Computed values

- β1-Cu3Al [Fm-3m], +0.75% uniaxial strain along [111]: PBEsol lowest optical phonon at the zone centre (negative if imaginary) 155.6 cm⁻¹
- 2H-WTe2 [P63/mmc], +0.8% uniaxial strain along [0001]: vdW-DF-cx volume 25.3 Å³/atom
- BaSr2CaSe4 [P2/m]: r2SCAN (remark: doubtful) mean electron mass 0.41 m_e
- Rb2Mg2H4ClF [I4/mmm]: vdW-DF2 mean electron mass 0.40 m_e
- Pt2NiAl3 [R3m], (11-20)-plane biaxial strain: +1%: PBEsol lowest optical phonon at the zone centre (negative if imaginary) 71.36 cm⁻¹
- KRb2TeF [P4/mmm]: SevenNet-l3i5 (machine-learned potential) bulk modulus 20 GPa
- Al5P4As [Imm2]: vdW-DF3-opt2 (remark: doubtful: it includes the strain energy of another functional's geometry) energy of formation -0.62 eV/atom
- MoSnO2 [C2/m]: rVV10 lattice constant a 5.166 Å, lattice constant b 3.326 Å, lattice constant c 7.184 Å, density 6.772 g/cm³, mean distance to the nearest neighbour 2.207 Å, β of the conventional cell 101.5 °
- CuZn2Ga [P6_3/mmc]: PET-OMat-S (machine-learned potential) volume 15.1 Å³/atom
- NiPd4Al5 [P4/mmm], at the lattice parameters of NiCu4Al5: r2SCAN resistivity from phonons at 300 K (in the basal plane) 5.526 μΩ cm, resistivity from phonons at 300 K (along c) 7.227 μΩ cm, electron-phonon coupling constant λ 0.333, electrons' mean free path at 300 K 18.24 nm
- YIn2SbTe6 [Pm], at the lattice parameters of BiIn2SbTe6: r2SCAN computed smallest direct gap 0.778 eV
- SrCa2As2 [P-3m1], (0001)-plane biaxial strain: -1.2%: PBEsol (remark: doubtful: two programs disagree under PBEsol) birefringence (extraordinary less ordinary index) 0.097
- AgCuHgSnS4 [I-4]: r2SCAN+D3(BJ) energy of formation -0.40 eV/atom
- CaNb2O6 [C2/m]: PBEsol+DMFT largest lasting moment of a d shell in the paramagnet 0.055 μB, largest instantaneous moment of a d shell 1.368 μB
- MgZrIrAl [F-43m]: GW (G0W0 from PBE) computed smallest direct gap 1.603 eV
- NiSi2 [I4/mcm], at the lattice parameters of NiAl2: r2SCAN (remark: doubtful) Drude plasma energy (along c) 4.538 eV, resistivity times mean free path, ρλ (along c) 16.16 10⁻¹⁶ Ω m²; vs observed: unstrained NiSi2 (Fm-3m): plasma energy 4.6 eV (Drude fit to optical constants)